Q: What does HSE06 give for B8P6SbAs (Amm2) (-1.2% [001] uniaxial strain)?
A: The theoretical direct band gap is 1.773 eV, the hole conductivity effective mass (directional harmonic mean) is 0.278 m₀, the E_strain is 1.732 meV atom⁻¹ and the σ (uniaxial, tension positive) is -3.621 GPa.

Task: estimate the PBEsol result for CdZn3Se4 (I-42m).
Answer: theoretical direct band gap 0.976 eV
Measurements on CdZn3Se4 (alloy, F-43m) find a band gap of 2.46 eV (film, 15 K, photoluminescence).

Task: estimate the PBEsol result for LaSH (P-6m2) (at 12 gigapascals).
Answer: theoretical direct band gap 2.010 eV

Task: estimate the LDA result for AlNa2BO4 (I-4).
Answer: theoretical direct band gap 4.981 eV